Simulation summary

With PBEsol, we obtain for CsCuSe (P63/mmc) (on the lattice of TlCuSe) a K_0 of 84 GPa.
Calculations on CsCl-type CaHg (Pm-3m) with SevenNet-0 (machine-learned potential) yield a K_0 of 37 GPa.
With EAM (force field), we obtain for Ta3Ni2 (I4/mmm) a K_0 of 138 GPa.
With PBEsol, we obtain for rhombohedral Bi1 H1 In1 Rb1 (No. 160) a K_0 of 20 GPa.
Calculations on tetragonal Pt3 Rh1 Si4 Sr2 (No. 115) with PBEsol yield a K_0 of 131 GPa.
Calculations on rhombohedral Ga1 Ni2 Pt1 Sc4 (No. 166) with PBEsol yield a K_0 of 118 GPa.
With MACE-MPA-0 (machine-learned potential), we obtain for La4AgPdSn8 (Cm) a K_0 of 61 GPa.
Calculations on Co2NbGe2 (I4/mmm) with PET-OMat-S (machine-learned potential) yield a K_0 of 172 GPa.
Calculations on rhombohedral Cr2 Mn1 Se6 Sn1 (No. 146) with MACE-MPA-0 (machine-learned potential) yield a K_0 of 56 GPa.
Calculations on tetragonal Co3 N1 Pt1 (No. 115) with MACE-MPA-0 (machine-learned potential) (remark: not the ground state) yield a K_0 of 243 GPa.
With MACE-MPA-0 (machine-learned potential), we obtain for Au2InSn (Pmmn) (started as Pmmn) a K_0 of 68 GPa.
Calculations on cubic Au1 Hf1 Ni4 (No. 216) with PET-OMat-S (machine-learned potential) yield a K_0 of 191 GPa.
Calculations on tetragonal B2 In2 P1 Sb3 (No. 115) with PET-OMat-S (machine-learned potential) yield a K_0 of 64 GPa.
Calculations on cubic yttrium monoselenide (No. 216) with r2SCAN yield a K_0 of 55 GPa. Experiment gives YSe (Fm-3m) a bulk modulus of 82 GPa (powder, high-pressure energy-dispersive XRD).
Calculations on Sn3PtSSe7 (Cm) with rVV10 yield a K_0 of 38 GPa.
Calculations on tetragonal manganese monoboride (No. 141) with r2SCAN yield a K_0 of 249 GPa.
With r2SCAN, we obtain for Ti3SiC (Cmcm) a K_0 of 174 GPa.
With PET-MAD-S 1.6 (machine-learned potential), we obtain for orthorhombic B1 In1 Li2 S4 (No. 39) a K_0 of 47 GPa.
With r2SCAN, we obtain for tetragonal Ca1 In4 Ti2 (No. 139) a K_0 of 75 GPa.
With r2SCAN, we obtain for orthorhombic Ag1 Ta2 (No. 69) a K_0 of 168 GPa.
With HSE06, we obtain for orthorhombic Nb3 W1 (No. 71) a K_0 of 211 GPa.
Calculations on cubic B1 Pt6 Sc2 (No. 225) with PET-MAD-S 1.6 (machine-learned potential) (remark: doubtful: the cell is unstable against strain in DFT) yield a K_0 of 180 GPa.
Calculations on TiZr2C2 (Immm) (on the lattice of HfZr2C2) with PBEsol yield a K_0 of 129 GPa.
With PET-OMat-S (machine-learned potential), we obtain for trigonal Al1 C2 Hf3 Ta2 (No. 156) (remark: doubtful: the cell is unstable against strain in DFT) a K_0 of 147 GPa.
Calculations on trigonal Hf1 O6 Ta1 Y1 (No. 163) with r2SCAN yield a K_0 of 164 GPa.
With r2SCAN, we obtain for cubic Hf1 Zn7 (No. 225) a K_0 of 93 GPa.
Calculations on monoclinic Br3 Zn1 (No. 5) with PBEsol yield a K_0 of 6 GPa.
With r²SCAN+D3(BJ), we obtain for cubic calcium hexaboride (No. 221) a K_0 of 158 GPa. In experiments on it, the bulk modulus is 170 GPa (powder, synchrotron XRD in a diamond anvil cell at room temperature).
With r2SCAN, we obtain for trigonal ordered W0.5Mo0.5Co4Al (No. 156) (remark: doubtful) a K_0 of 194 GPa.
Calculations on LaRhPtSi2 (P4/nmm) with PBEsol yield a K_0 of 159 GPa.
With MACE-MPA-0 (machine-learned potential), we obtain for orthorhombic Ag1 P1 Se1 (No. 62) a K_0 of 43 GPa.
With PET-OMAD-S (machine-learned potential), we obtain for La3RuSn (Pm-3m) a K_0 of 53 GPa.